Computed values

[DFT-PBEsol] Na2NbSe3TaTe in Cm: calculated band gap = 0.46 eV
[DFT-HSE06] Ir3Ru in P4/mmm: calculated band gap = 0.00 eV
[DFT-PBEsol] AgAl2MgSr (010) surface in Imm2, 6.8 Å thick film: calculated band gap = 0.00 eV
[DFT-HSE06] CaS5Sr4 (100) surface in I4/mmm, 8.4 Å thick film: calculated band gap = 3.09 eV
[DFT-PBEsol] CdSTe2Zn2 (100) surface in I-4m2, 6.3 Å thick film: calculated band gap = 1.06 eV
[DFT-HSE06] CuMgNiY in F-43m: calculated band gap = 0.00 eV
[DFT-HSE06] Y2ScN3 in Immm, (010) surface, 4.8 Å film: calculated band gap = 1.57 eV
[HSEsol+SOC] SrRhZn in Pnma: calculated band gap = 0.00 eV
[DFT-HSE06] delafossite ScCuO2 in R-3m: calculated band gap = 3.63 eV [measured: optical gap 3.88 eV (3-layer polytype, powder, UV-vis absorption spectra)]
[DD-RSH-CAM] Ca5N2SSe in Cm: calculated band gap = 2.71 eV
[DFT-HSE06] CaPo in Fm-3m: calculated band gap = 2.13 eV
[DFT (LDA)] GeSbSe in C2/m: calculated band gap = 0.00 eV
[v2-sregTM] NiSc3Zn2 in P2/m: calculated band gap = 0.00 eV
[DFT-HSE06] MoNbW4 (11-20) surface in P3m1, 4.5 Å thick film: calculated band gap = 0.00 eV
[DFT (LDA)] V4Cr5 in I4/mmm: calculated band gap = 0.00 eV
[HSEsol] PRuSb in Pmn21: calculated band gap = 0.61 eV
[DFT-HSE06] AlCu2Ni3 (0001) surface in P-3m1, 12.3 Å thick film: calculated band gap = 0.00 eV
[HISS] Co5Rh4 (110) surface in I4/mmm, 10.8 Å thick film: calculated band gap = 0.00 eV
[r2SCAN+SOC] AuY in Cmcm: calculated band gap = 0.00 eV
[HSE12s] AlV5 in Cmmm: calculated band gap = 0.00 eV
[DFT-HSE06] CoIrO6Sr in P312 (remark: doubtful): calculated band gap = 0.91 eV
[DD-PBE0] AgCaGaMgSe4 in I-4: calculated band gap = 2.64 eV
[DFT (LDA)] Cu4Ni4Zn (001) surface in I4/mmm, 7.1 Å thick film: calculated band gap = 0.00 eV
[DFT-HSE06] Fr3IO in P63/mmc: calculated band gap = 2.35 eV